First-principles data

Zn15PdTe15 in Pmn21 by r2SCAN meta-GGA => rigidity modulus 23 GPa, E-modulus 60 GPa
Cs2O10Sr2Ta3 in I4/mmm, no. 139 by r2SCAN+rVV10 => rigidity modulus 59 GPa, E-modulus 147 GPa
BiThZr in P4/nmm, no. 129 by r2SCAN+rVV10 => rigidity modulus 34 GPa, E-modulus 90 GPa
mitrofanovite Pt3Te4 by r2SCAN+rVV10 => rigidity modulus 35 GPa, E-modulus 89 GPa
BrS2ScSn in Pnma, no. 62 by r2SCAN+rVV10 => rigidity modulus 16 GPa, E-modulus 40 GPa
Zr3Sb in I-4 by r2SCAN meta-GGA => rigidity modulus 52 GPa, E-modulus 135 GPa
MgNiSi in P4/nmm, no. 129 by r2SCAN meta-GGA => rigidity modulus 46 GPa, E-modulus 121 GPa
Lu3O7Ta in P1, no. 1 by r2SCAN meta-GGA => rigidity modulus 83 GPa, E-modulus 215 GPa
I2O6Zn in Pa-3, no. 205 by r2SCAN meta-GGA => rigidity modulus 26 GPa, E-modulus 65 GPa
GeMg2Ni3 in R-3m, no. 166 by r2SCAN meta-GGA => rigidity modulus 74 GPa, E-modulus 187 GPa
IrNi2Re3 in Pmma, no. 51 by r2SCAN meta-GGA => rigidity modulus 140 GPa, E-modulus 370 GPa
BaPbScTaO6 in R3m by r2SCAN meta-GGA => rigidity modulus 78 GPa, E-modulus 198 GPa
Al2CuO12Si4 in P-1, no. 2 by r2SCAN+U+rVV10 => rigidity modulus 42 GPa, E-modulus 101 GPa
Li3ScAl2C3 in Imm2 by r2SCAN meta-GGA => rigidity modulus 97 GPa, E-modulus 231 GPa
As2Ca2SZn2 in R-3m, no. 166 by r2SCAN+rVV10 => rigidity modulus 42 GPa, E-modulus 105 GPa
Bi4HfO24PbSr10 in P-1, no. 2 by r2SCAN meta-GGA => rigidity modulus 58 GPa, E-modulus 149 GPa
O25Ti4W6 in Cmcm, no. 63 by r2SCAN meta-GGA => rigidity modulus 34 GPa, E-modulus 91 GPa
LiPt2 in P-3m1, no. 164 by r2SCAN+D4 => rigidity modulus 68 GPa, E-modulus 179 GPa
NaAg3O4 in Pm-3n by r2SCAN meta-GGA => rigidity modulus 26 GPa, E-modulus 73 GPa
Ge6LiMn6 in P6/mmm, no. 191 by r2SCAN meta-GGA => rigidity modulus 82 GPa, E-modulus 202 GPa
Br6Ga3Sb in P21, no. 4 by r2SCAN+rVV10 => rigidity modulus 7 GPa, E-modulus 18 GPa
Sc10Ru2Sn5 in Cm by r2SCAN meta-GGA => rigidity modulus 37 GPa, E-modulus 96 GPa
Ni2TaTe2 in Pnma, no. 62 by r2SCAN+rVV10 => rigidity modulus 28 GPa, E-modulus 72 GPa
In3Ir2La3Ru in P-62m, no. 189 by r2SCAN meta-GGA => rigidity modulus 25 GPa, E-modulus 70 GPa
Mo7C6 in Imm2 by DFT (PBEsol) => rigidity modulus 215 GPa, E-modulus 535 GPa
AgMgPS4 in Pna21, no. 33 by r2SCAN+rVV10 => rigidity modulus 17 GPa, E-modulus 45 GPa
CNTi2 in P4/mmm, no. 123 by r2SCAN meta-GGA => rigidity modulus 214 GPa, E-modulus 513 GPa [observed: CNTi2 (alloy, Fm-3m): Young's modulus 430 GPa (sound velocity)]
Ca2HfO13Si3Y2 in P-1, no. 2 by r2SCAN+rVV10 => rigidity modulus 57 GPa, E-modulus 147 GPa
ordered Mg0.5Cd0.5BeS2 in P2221, no. 17 by r2SCAN meta-GGA => rigidity modulus 36 GPa, E-modulus 92 GPa
Magnéli phase Ti6O11 in P-1 by r2SCAN+U => rigidity modulus 90 GPa, E-modulus 234 GPa
CoIr2Mg2Ni in Cmcm, no. 63 by r2SCAN meta-GGA => rigidity modulus 64 GPa, E-modulus 170 GPa
Ga4Na2RhRu in P4/mmm, no. 123 by DFT (PBEsol) => rigidity modulus 32 GPa, E-modulus 82 GPa